Q: What does r2SCAN+rVV10 give for Pt2SnVSe6 [P21/m, No. 11]?
A: The volume is 22 Å³ per atom.

Q: What does DFT (r2SCAN) give for a (110)-oriented TaTcO4 surface [I41md, No. 109]?
A: The surface energy is 1.4 J/m².

Task: estimate the B3LYP result for PtWO4 [P21/m] (no spin).
Answer: formation energy -1.6 eV per atom

Task: estimate the DFT (r2SCAN) result for MnFeCo [Cmcm, No. 63].
Answer: density 7.68 g/cm³, energy above competing phases 128 meV/atom, cohesive energy 4.28 eV/atom and states at Fermi level 0.57 per eV per atom

Task: estimate the hybrid DFT (HSE06) result for Cs5InTe4 [I222, No. 23].
Answer: calculated least direct gap 2.53 eV

Measurements on AgGaS2 (I-42d) find a volume of 21.30 Å³/atom (diffraction).
Q: What does DFT (r2SCAN) give for AgGaS2 [Fd-3m, No. 227]?
A: The volume is 18 Å³ per atom.

Task: estimate the r2SCAN+rVV10 result for ordered AlSb0.8P0.2 [I-4, No. 82].
Answer: magnetic moment 0.0 μB per atom

Q: What does r2SCAN+rVV10 give for InAsSe3 [Pmn21, No. 31]?
A: The density is 5.21 g/cm³, the energy above competing phases is 85 meV/atom and the cohesive energy is 3.08 eV/atom.

Task: estimate the DFT (r2SCAN) result for MgCdZn2O4 [I-42m, No. 121].
Answer: volume 13 Å³ per atom

Task: estimate the hybrid DFT (HSE06) result for La2MgSnO6 [P21/c].
Answer: calculated least direct gap 6.07 eV, calculated band gap with spin-orbit coupling 5.81 eV, density 6.63 g/cm³ and energy above competing phases 1 meV/atom

Task: estimate the DFT (r2SCAN) result for Ru3Pt3Ga [P63/m, No. 176].
Answer: volume 14 Å³ per atom

Task: estimate the DFT (r2SCAN) result for SrTiO [P4/nmm, No. 129].
Answer: volume 18 Å³ per atom

Task: estimate the DFT (r2SCAN) result for SrCrCoPdP3 [Pc, No. 7] (remark: the magnetic order is undecided).
Answer: largest atomic moment 2.47 μB, magnetisation 0.20 T, size of the spin polarisation at Fermi level 6 % and lead of parallel spins over the best other order -6 meV per magnetic atom

Task: estimate the r2SCAN+rVV10 result for NbCrP3 [P21/m].
Answer: magnetic moment 0.0 μB per atom

Task: estimate the DFT (r2SCAN) result for CaC2As2 [P-1, No. 2].
Answer: formation energy -0.5 eV per atom

Task: estimate the DFT (r2SCAN) result for MoFe3Au3ZnSn [P3m1, No. 156].
Answer: largest atomic moment 3.20 μB, magnetisation 0.00 T, size of the spin polarisation at Fermi level 0.00 % and lead of parallel spins over the best other order -94 meV per magnetic atom

When RuO2 (P42/mnm) is measured, the bulk modulus is 270 GPa (single crystal, high-pressure single-crystal X-ray diffraction).
Task: estimate the DFT (r2SCAN) result for rutile-type RuO2.
Answer: bulk modulus 264 GPa

Task: estimate the r2SCAN+rVV10 result for Y6S11 [P2/c, No. 13].
Answer: formation energy -2.1 eV per atom

Task: estimate the the RPA on the bulk modulus (on r2SCAN's orbitals) result for Co2Al9 [P21/c, No. 14].
Answer: bulk modulus by the RPA 98 GPa

Task: estimate the r2SCAN+rVV10 result for Mg3SnP2Se2 [Pmc21].
Answer: formation energy -0.9 eV per atom

Q: What does DFT (r2SCAN) give for VMoAlGe3 [C2]?
A: The formation energy is -0.2 eV per atom.

Task: estimate the r2SCAN+rVV10 result for CrSiTeO7 [P-1].
Answer: volume 12 Å³ per atom

Task: estimate the DFT (r2SCAN) result for Mn3Fe13 [Amm2, No. 38].
Answer: calculated band gap 0.0 eV

Task: estimate the hybrid DFT (HSE06) result for TiTa3WB5O20 [Imm2, No. 44].
Answer: volume 9 Å³ per atom

Q: What does r2SCAN+U+rVV10 give for FeOCl [Pca21]?
A: The largest atomic moment is 3.73 μB, the magnetisation is 0.00 T and the lead of parallel spins over the best other order is -198.2 meV per magnetic atom.

Task: estimate the r2SCAN+rVV10 result for Al3Si4Sb3 [P1].
Answer: volume 26 Å³ per atom

Q: What does r2SCAN+rVV10 give for Cu(OH)Br [P-1, No. 2]?
A: The largest atomic moment is 0.61 μB, the magnetisation is 0.00 T and the lead of parallel spins over the best other order is -6 meV per magnetic atom.

Q: What does hybrid DFT (HSE06) give for CsNbN2 [Fd-3m, No. 227]?
A: The volume is 22 Å³ per atom.

Q: What does r2SCAN+U give for Na2FeAlMo2O10 [P1]?
A: The largest atomic moment is 3.88 μB, the magnetisation is 0.00 T and the lead of parallel spins over the best other order is -95 meV per magnetic atom.

Task: estimate the DFT (r2SCAN) result for Th2C2Sb [C2/c, No. 15].
Answer: bulk modulus 94 GPa

Q: What does DFT (r2SCAN) give for Sr3WCr2MnCu2 [P-3m1, No. 164]?
A: The volume is 27 Å³ per atom.

Q: What does DFT (r2SCAN) give for Cr5C2Se [P21, No. 4]?
A: The volume is 13 Å³ per atom.